First-principles data

[MACE-MPA-0 (machine-learned potential)] tetragonal intermetallic MoNiGa (No. 107) (remark: without LO-TO splitting): highest-frequency Γ mode without LO–TO splitting = 194 1/cm
[DFT-r2SCAN] tetragonal intermetallic MgAlIn2 (No. 119), ε_biax = +3% in the (001) plane (remark: without LO-TO splitting): highest-frequency Γ mode without LO–TO splitting = 202 1/cm
[PET-OMat-S (machine-learned potential)] tetragonal RbNiSe2 (rubidium nickel selenide) (No. 119) (remark: without LO-TO splitting): highest-frequency Γ mode without LO–TO splitting = 268 1/cm
[PET-MAD-S 1.6 (machine-learned potential)] trigonal In2GaTe3 (indium gallium telluride) (No. 164) (remark: without LO-TO splitting): highest-frequency Γ mode without LO–TO splitting = 125 1/cm
[r²SCAN+rVV10] rhombohedral GaS (gallium sulfide) (No. 166) (remark: without LO-TO splitting): highest-frequency Γ mode without LO–TO splitting = 369 1/cm [observed: GaS (3R rhombohedral R-3m): highest zone-centre phonon = 362 cm⁻¹ (film, Raman)]
[DFT-PBEsol] Sn3Pb2Si3 (Amm2), at 2 GPa (remark: without LO-TO splitting): highest-frequency Γ mode without LO–TO splitting = 406 1/cm
[DFT-r2SCAN] tetragonal ScKF4 (scandium potassium fluoride) (No. 123) (remark: without LO-TO splitting): highest-frequency Γ mode without LO–TO splitting = 463 1/cm
[DFT-PBEsol] orthorhombic Ti4N3 (titanium nitride) (No. 65), uniaxial [010] strain of -0.75% (remark: without LO-TO splitting): highest-frequency Γ mode without LO–TO splitting = 650 1/cm
[MACE-MPA-0 (machine-learned potential)] orthorhombic BaCuO2 (barium copper oxide) (No. 63) (remark: without LO-TO splitting): highest-frequency Γ mode without LO–TO splitting = 529 1/cm
[DFT-HSE06] orthorhombic intermetallic Sr2Au3Ga (No. 25) (remark: without LO-TO splitting): highest-frequency Γ mode without LO–TO splitting = 186 1/cm
[rev-vdW-DF2] rock-salt PbSe (Fm-3m) (remark: without LO-TO splitting): highest-frequency Γ mode without LO–TO splitting = 48 1/cm [observed: zone-centre TO phonon = 44 cm⁻¹ (300 K)]
[HSE03] B2 MnPd (Pm-3m), +5.4% shear strain between [110] and [001] (remark: not the ground state; without LO-TO splitting): highest-frequency Γ mode without LO–TO splitting = 218 1/cm
[PET-OMat-S (machine-learned potential)] orthorhombic Pd2B (palladium boride) (No. 58), uniaxial [001] strain of -1% (remark: without LO-TO splitting): highest-frequency Γ mode without LO–TO splitting = 576 1/cm
[DFT-PBEsol] tetragonal AgAsLi2S4 (No. 121), ε_biax = +1.5% in the (100) plane (remark: without LO-TO splitting): highest-frequency Γ mode without LO–TO splitting = 394 1/cm
[SevenNet-l3i5 (machine-learned potential)] tetragonal LiCd2AlSe4 (lithium cadmium aluminum selenide) (No. 82) (remark: without LO-TO splitting): highest-frequency Γ mode without LO–TO splitting = 344 1/cm
[DFT-r2SCAN] tetragonal CsRbTe (cesium rubidium telluride) (No. 129) (remark: without LO-TO splitting): highest-frequency Γ mode without LO–TO splitting = 81 1/cm
[PET-OMat-S (machine-learned potential)] Cd3ZnTe3S (Pmm2), +1% uniaxial strain along [001] (remark: without LO-TO splitting): highest-frequency Γ mode without LO–TO splitting = 239 1/cm
[DFT-r2SCAN] orthorhombic Hf2O8PbSi (No. 35) (remark: without LO-TO splitting): highest-frequency Γ mode without LO–TO splitting = 802 1/cm
[DFT-r2SCAN] LaInSi2 (P-3m1) (remark: without LO-TO splitting): highest-frequency Γ mode without LO–TO splitting = 308 1/cm
[DFT-PBEsol] tetragonal AgAsIn2S2 (No. 119), under 1 GPa pressure (remark: without LO-TO splitting): highest-frequency Γ mode without LO–TO splitting = 297 1/cm
[DFT-HSE06] CaNi (P63/mmc) (remark: without LO-TO splitting): highest-frequency Γ mode without LO–TO splitting = 262 1/cm
[DFT-HSE06] KMg4Sb3 (P4/mmm), at 2 GPa (remark: without LO-TO splitting): highest-frequency Γ mode without LO–TO splitting = 291 1/cm
[DFT-PBEsol] tetragonal intermetallic RuRh2Pt (No. 139) (remark: without LO-TO splitting): highest-frequency Γ mode without LO–TO splitting = 217 1/cm
[PET-OMat-S (machine-learned potential)] BaInP (P3m1) (remark: without LO-TO splitting): highest-frequency Γ mode without LO–TO splitting = 206 1/cm